Formula  Symmetry  Case  measured  Functional  Remark  Formation energy per atom [eV atom⁻¹]
NbZrO4  Pmn21  -  -  PBEsol  -  -3.02
TiP-type molybdenum monocarbide  -  -  MoC (phase not stated): formation enthalpy -2 kcal/mol (298 K)  PBEsol  -  -0.13
LaCoInGa  Cmmm  -  -  vdW-DF  -  -0.31
stishovite (SiO2)  P42/mnm  -  formation enthalpy -3.0207 eV/atom (stishovite, 298 K)  PBE  -  -2.60
SrPbTi₂O₆  Pmm2, no. 25  -  -  r²SCAN  doubtful: it includes the strain energy of another functional's geometry  -2.96
SnSi₃Ge₄  Pm, no. 6  -  -  PBEsol  doubtful: it includes the strain energy of another functional's geometry  0.08
Ga4P3  R-3m  -  -  r²SCAN+rVV10  doubtful: it includes the strain energy of another functional's geometry  -0.08
aluminum tantalate  P4̄m2, no. 115  -  -  r²SCAN  doubtful: it includes the strain energy of another functional's geometry  -3.01
CuHP₂O₆  R32, no. 155  -  -  MACE-MPA-0 (machine-learned potential)  -  -1.02
PbCdSe2  P3m1  -  -  PBE  -  -0.50
Ni₄GeSi₃  Pm, no. 6  -  -  RPBE  doubtful: it includes the strain energy of another functional's geometry  -0.38
Cd₂SSe  P4/mmm, no. 123  -  -  r²SCAN+rVV10  doubtful: it includes the strain energy of another functional's geometry  -0.69
B2 RhAl  Pm-3m  -  formation enthalpy -212.7 kJ/mol, or -1.102 eV/atom (powder, direct synthesis calorimetry)  revPBE  -  -1.07
Li₂AuCuCd₄  R3m, no. 160  -  -  PET-OMAD-S (machine-learned potential)  -  -0.20
Ba₂CdHgSe₄  Pmn2₁, no. 31  -  -  MACE-MPA-0 (machine-learned potential)  -  -1.22
GeGa₂S₄  I4̄m2, no. 119  -  -  PBE  doubtful: it includes the strain energy of another functional's geometry  -0.33
Sr₂ZrSnO₆  P4/mbm, no. 127  -  -  SevenNet-l3i5 (machine-learned potential)  -  -2.73
MoVC₂  P3̄m1, no. 164  -  -  PBE  -  -0.15
Sc₃Y₂N₅  I4/mmm, no. 139  -  -  PW91  -  -2.08
WSSe  P-3m1  P-3m1 order with 0% unlike pairs  -  PBE+D3(BJ)  -  -0.74
Li₃Zn  Fm3̄m, no. 225  -  -  PBEsol  -  -0.08
PtNiGeSi  Pmn21  -  -  LDA  -  -0.48
InBP₂  R3m, no. 160  -  -  LDA  -  0.12
zinc-blende ZnS  F-43m  -  formation enthalpy -206.1 kJ/mol, or -1.068 eV/atom  LDA  doubtful: it includes the strain energy of another functional's geometry  -0.91
MgZnSc₄O₈  F4̄3m, no. 216  -  -  BLYP  doubtful: it includes the strain energy of another functional's geometry  -3.42
Li₂NbAsO₆  R3, no. 146  -  -  r²SCAN  doubtful: it includes the strain energy of another functional's geometry  -2.16
WGeO4  Cmmm  -  -  MS2  doubtful: it includes the strain energy of another functional's geometry  -1.79
Sn₂Te₃S  R3̄m, no. 166  -  -  PBEsol  -  -0.15
Au2VCS  P-6m2  -  -  SevenNet-0 (machine-learned potential)  doubtful: it relaxed to a cell whose proportions differ from the given one's by over 8%  0.63
Bi₃SbTe₆  -  2D sheet  -  optB86b-vdW  doubtful: it includes the strain energy of another functional's geometry  -0.12
Hf₄TaN₅  I4/mmm, no. 139  -  -  PBEsol  doubtful: it includes the strain energy of another functional's geometry  -1.77
Ge₄S₂SeTe  Pm, no. 6  -  -  PBE  doubtful: it includes the strain energy of another functional's geometry  -0.18